DFT results

We ran HSE12 on hexagonal LaYO3(10-11) in P6/mmm, #191 (12.1 Å thin film) and found that its calculated smallest direct gap is 3.958 eV.

We ran PBEsol+D3(BJ) on monoclinic AgIBr2(100) in C2/m, #12 (14.7 Å thin film) and found that its calculated smallest direct gap is 0.202 eV.

When tetragonal CdHg4SSe4(100) in I-4m2, #119 (8.6 Å thin film) is calculated with LDA, the calculated smallest direct gap is 0.668 eV.

We ran HSE06+D3 on monoclinic SbGaSe2Te in Pm, #6 and found that its calculated smallest direct gap is 1.158 eV.

When monoclinic Sr2AuN(110) in P21/m, #11 (8.9 Å thin film) is calculated with HISS, the calculated smallest direct gap is 0.587 eV.

We ran r2SCAN on the (100) surface of In2TeS4 in I4/m (7.3 Å film) and found that its calculated smallest direct gap is 2.112 eV.

We ran HSE06 on orthorhombic MgCdHgS3(010) in Imm2, #44 (6.2 Å thin film) and found that its calculated smallest direct gap is 2.486 eV.

When the (100) surface of Cd5S4Te in I-4m2 (4.2 Å film) is calculated with HSE12, the calculated smallest direct gap is 2.623 eV. As measured, CdS0.8Te0.2 (alloy, wurtzite, P63mc) has an optical gap of 2.0 eV (film, direct allowed transition, optical transmission).

When the (110) surface of AuO in P21/c (7.8 Å film) is calculated with HSE06, the calculated smallest direct gap is 0.885 eV.

We ran HISS on rhombohedral CsLaTe2(11-20) in R3m, #160 (9.3 Å thin film) and found that its calculated smallest direct gap is 2.724 eV.

We ran HSE06 on trigonal RbKZn2P2 in P-3m1, #164 and found that its calculated smallest direct gap is 1.500 eV.

When monoclinic MoInO4(001) in P21/c, #14 (7.3 Å thin film) is calculated with LDA, the calculated smallest direct gap is 1.718 eV.

When orthorhombic Cd5S3Te2(100) in Imm2, #44 (6.5 Å thin film) is calculated with HSE06, the calculated smallest direct gap is 2.506 eV.

We ran HSE12s on orthorhombic Ag2SiTe3(010) in Cmc21, #36 (3.8 Å thin film) and found that its calculated smallest direct gap is 2.223 eV.

When monoclinic MgZn2O3(010) in Cc, #9 (9.6 Å thin film) is calculated with HISS, the calculated smallest direct gap is 4.275 eV. In the lab, MgZn2O3 (alloy, P63mc) shows a band gap of 3.99 eV (film, optical transmission).

When orthorhombic GaAl2B2N5(010) in Imm2, #44 (7.1 Å thin film) is calculated with GW (G0W0 from r2SCAN), the calculated smallest direct gap is 3.336 eV.

When tetragonal Li4OBr2(100) in I4/mmm, #139 (5.8 Å thin film) is calculated with HSE06, the calculated smallest direct gap is 4.796 eV.

We ran vdW-DF-C09 on orthorhombic Cs2CaClI3 in Immm, #71 and found that its calculated smallest direct gap is 4.044 eV.

When an ultrathin sheet of monoclinic MgBrAt in C2/m, #12 (1L) is calculated with LDA (VWN), the calculated smallest direct gap is 2.856 eV.

We ran HSE12 on a sheet of Ti2PdS6 in P-1 (1 layer) and found that its calculated smallest direct gap is 1.641 eV.

When a sheet of Sb6Se4Te5 in C2/m (2 layers) is calculated with r2SCAN+D3(BJ), the calculated smallest direct gap is 0.311 eV.

We ran HSE12s on an ultrathin sheet of trigonal PtSnMoS6 in P312, #149 (1L) and found that its calculated smallest direct gap is 0.642 eV.

We ran AM05 on orthorhombic YTaN2O(010) in Pmc21, #26 (18.4 Å thin film) and found that its calculated smallest direct gap is 2.379 eV. In experiments on bulk YTaN2O (alloy, Pnma), the band gap is 2.1 eV (diffuse reflectance).

When trigonal BeZn2SeTe2(11-20) in P3m1, #156 (10.2 Å thin film) is calculated with HSE06, the calculated smallest direct gap is 2.729 eV.

We ran HSE06 on hexagonal Be3N2(10-10) in P63/mmc, #194 (4.9 Å thin film) and found that its calculated smallest direct gap is 4.040 eV. When Be3N2 (Ia-3) is measured, the band gap is 3.8 eV (film, ellipsometry).

We ran HSE06 on trigonal AlGeO3(10-10) in P-31m, #162 (4.2 Å thin film) and found that its calculated smallest direct gap is 4.336 eV.

We ran TASK on YHBrI in R3m and found that its calculated smallest direct gap is 4.450 eV.

When tetragonal Hg4ZnS5(100) in I-4m2, #119 (4.1 Å thin film) is calculated with HSE06, the calculated smallest direct gap is 2.225 eV.

We ran vdW-DF2 on orthorhombic CaZrO3(001) in Pnma, #62 (8.3 Å thin film) and found that its calculated smallest direct gap is 3.735 eV.

We ran HISS on an ultrathin sheet of monoclinic Mo2SSe2Te in Cm, #8 (4 monolayers) and found that its calculated smallest direct gap is 1.217 eV.

We ran PBEsol+D3(BJ) on monoclinic In3Al2P3Sb2(010) in Cm, #8 (6.3 Å thin film) and found that its calculated smallest direct gap is 0.580 eV.

We ran HSE06 on the (100) surface of AlHfNbO6 in P42nm (9.3 Å film) and found that its calculated smallest direct gap is 4.296 eV.